{"compound": "NbCoCu", "space_group": "Imma", "system": "-0.8% biaxial strain in the (001) plane", "method": "DFT (PBEsol)", "volume [A^3/atom]": 12.7}
{"compound": "AgBiO2", "space_group": "R-3m", "method": "SevenNet-0 (machine-learned potential)", "volume [A^3/atom]": 15.9}
{"compound": "Ga5PAs4", "space_group": "R3m, no. 160", "system": "biaxial ε∥ = +2%, (0001) plane", "method": "DFT (PBE)", "unit-cell parameter a [Å]": 4.111, "lattice parameter c [Å]": 48.94, "theoretical density [g/cm3]": 4.723, "mean distance to the closest neighbouring atom [Å]": 2.468, "shortest P–neighbor distance in the first coordination shell [Å]": 2.391, "first-shell P bond distance (max.) [Å]": 2.481}
{"compound": "TaNbAsP", "space_group": "Cm, no. 8", "system": "-2.4% axial strain in the [010] direction", "method": "DFT (r2SCAN)", "strain energy [meV per atom]": 7.092, "longitudinal stress in uniaxial tension (+) or compression (−) [GPa]": -5.642}
{"compound": "Ba3TaTi2O9", "space_group": "P4/mmm", "method": "SevenNet-l3i5 (machine-learned potential)", "elastic stiffness coefficient c44 [GPa]": 89.86, "ν_VRH": 0.244, "polycrystalline P-wave velocity [km/s]": 6.089, "aggregate shear-wave velocity VS [km/s]": 3.543, "Debye temperature from elastic wave velocities [K]": 490.3}
{"compound": "Mg4CdO5", "space_group": "R-3m, no. 166", "method": "MACE-MPA-0 (machine-learned potential)", "Hill-averaged shear modulus GH [GPa]": 87.78, "Hill-averaged Young's modulus [GPa]": 219.2, "elastic stiffness coefficient c11 [GPa]": 272.8, "elastic stiffness coefficient c12 [GPa]": 83.34, "elastic stiffness coefficient c13 [GPa]": 75.52, "elastic stiffness coefficient c33 [GPa]": 293.7}
{"compound": "GeSi2O6", "space_group": "C222, no. 21", "system": "+2% axial strain in the [010] direction", "method": "revTPSS", "calculated band-gap energy [eV]": 4.86}
{"compound": "TaAs", "space_group": "I4_1md, no. 109", "method": "DFT (r2SCAN)", "formation energy per atom [eV atom⁻¹]": -0.63}
{"compound": "YInAlN3", "space_group": "P2_1, no. 4", "method": "DFT (PBE)", "calculated band-gap energy [eV]": 1.96}
{"compound": "Ba2HfPbO6", "space_group": "P4/mmm, no. 123", "method": "DFT (PBE)", "formation energy per atom [eV atom⁻¹]": -2.55}
{"compound": "NaLiS2", "space_group": "P6_3/mmc, no. 194", "method": "DFT (PBEsol)", "mh* (harmonic average over directions) [m_0]": 0.716, "elastic stiffness coefficient c11 [GPa]": 57.67, "elastic stiffness coefficient c12 [GPa]": 26.48, "elastic stiffness coefficient c13 [GPa]": 15.45, "elastic stiffness coefficient c33 [GPa]": 61.14}
{"compound": "SnSi5C6", "space_group": "P3m1, no. 156", "system": "at p = 4.5 GPa", "method": "DFT (r2SCAN)", "volume [A^3/atom]": 11.0}
{"compound": "Ba2ScTaO6", "space_group": "Pmm2, no. 25", "system": "biaxial ε∥ = -2%, (010) plane", "method": "LAK", "remark": "doubtful", "electron band mass [m_0]": 0.47}
{"compound": "Pb3C2Ge", "space_group": "Cmc2_1, no. 36", "method": "DFT (PBE)", "electronic density of states near the Fermi level (within about 0.4 eV) [states/eV per atom]": 0.381}
{"compound": "TlAlO2", "space_group": "Fd-3m, no. 227", "system": "keeping the KAlO2 lattice", "method": "HSE06@PBE", "calculated band-gap energy [eV]": 3.51}
{"compound": "TiP-type ZrP", "method": "PET-OMat-S (machine-learned potential)", "remark": "without LO-TO splitting", "maximum zone-center phonon frequency (no LO-TO splitting) [cm-1]": 372}
{"compound": "NaMnO2", "space_group": "P2/c, no. 13", "system": "ε_biax = -2.4% in the (010) plane, all other strains zero", "method": "DFT (PBEsol)", "maximum local spin moment [Bohr magnetons]": 3.391, "strain energy [meV per atom]": 11.10, "⟨σ∥⟩ (tension positive) [GPa]": -6.933, "expt.": "unstrained NaMnO2 (C2/m): ordered moment 2.92 μB (for Mn, neutron powder diffraction)"}
{"compound": "CuFeCoAu", "space_group": "Pmm2", "system": "+0.8% biaxial strain in the (001) plane", "method": "EAM (force field)", "volume [A^3/atom]": 12.7}
{"compound": "GaAlS3", "space_group": "Cm, no. 8", "method": "DFT (PBEsol)", "formation energy per atom [eV atom⁻¹]": -0.84}
{"compound": "Cu2InGaO4", "space_group": "P-3m1", "method": "MACE-MPA-0+D3(BJ) (machine-learned potential)", "remark": "without LO-TO splitting", "maximum zone-center phonon frequency (no LO-TO splitting) [cm-1]": 679}
{"compound": "ZrMoS4", "space_group": "P-6m2, no. 187", "method": "r2SCAN+rVV10", "theoretical density [g/cm3]": 4.320, "mean distance to the closest neighbouring atom [Å]": 2.492, "unit-cell parameter a [Å]": 3.366, "lattice parameter c [Å]": 12.36, "mean bond length between the S site and its 3 nearest neighbours [Å]": 2.492}
{"compound": "Li2BiSbO6", "space_group": "P4/m, no. 83", "system": "at p = 3 GPa", "method": "DFT (PBE)", "unit-cell parameter a [Å]": 5.490, "lattice parameter c [Å]": 4.031, "theoretical density [g/cm3]": 6.022, "mean distance to the closest neighbouring atom [Å]": 2.077, "shortest Li–neighbor distance in the first coordination shell [Å]": 2.382, "first-shell Li bond distance (max.) [Å]": 2.382}
{"compound": "Ru3Ni", "space_group": "Pmmm", "system": "at 5 GPa", "method": "PET-OMat-S (machine-learned potential)", "volume [A^3/atom]": 12.9}
{"compound": "Al4In4Sb5As3", "space_group": "P3m1, no. 156", "method": "PET-OMat-S (machine-learned potential)", "lowest q = 0 optical phonon frequency ν_opt (minus sign if imaginary) [cm-1]": 20.32}
{"compound": "Ba2AlNbO6", "space_group": "Fm-3m, no. 225", "method": "DFT (r2SCAN)", "remark": "doubtful: it includes the strain energy of another functional's geometry", "formation energy per atom [eV atom⁻¹]": -3.20}
{"compound": "CdHg3Te4", "space_group": "P-4m2", "method": "Stillinger-Weber (force field)", "remark": "without LO-TO splitting", "maximum zone-center phonon frequency (no LO-TO splitting) [cm-1]": 193}
{"compound": "beta-MoGe2", "system": "biaxial ε∥ = -1%, (001) plane", "method": "DFT (PBE)", "electronic density of states near the Fermi level (within about 0.2 eV) [states/eV per atom]": 0.282, "⟨vF⟩ [10⁵ m/s]": 4.089, "strain energy [meV per atom]": 3.644, "⟨σ∥⟩ (tension positive) [GPa]": -3.720}
{"compound": "Mg2AsO5", "space_group": "Pnnm, no. 58", "system": "-3% [010] uniaxial strain, lateral dimensions fixed", "method": "DFT (PBEsol)", "strain energy [meV per atom]": 4.413, "longitudinal stress in uniaxial tension (+) or compression (−) [GPa]": -3.170}
{"compound": "GaAlO3", "space_group": "Cc, no. 9", "system": "keeping the InAlO3 lattice", "method": "BLYP", "calculated band-gap energy [eV]": 1.98, "expt.": "GaAlO3 (alloy, R-3c): band gap 6.45 eV (film, XPS energy-loss onset)"}
{"compound": "TaNbW2", "space_group": "P2/m, no. 10", "method": "DFT (PBE)", "shortest Ta–neighbor distance in the first coordination shell [Å]": 2.802, "first-shell Ta bond distance (max.) [Å]": 2.811}
{"compound": "CdHgS2", "space_group": "P3m1, no. 156", "system": "biaxial ε∥ = +1.5%, (0001) plane", "method": "PET-OMAD-S (machine-learned potential)", "strain energy [meV per atom]": 3.243, "⟨σ∥⟩ (tension positive) [GPa]": 1.385}
{"compound": "In4AlP3As2", "space_group": "R3m, no. 160", "system": "biaxial ε∥ = -1.6%, (0001) plane", "method": "DFT (PBE)", "strain energy [meV per atom]": 5.590, "⟨σ∥⟩ (tension positive) [GPa]": -2.147}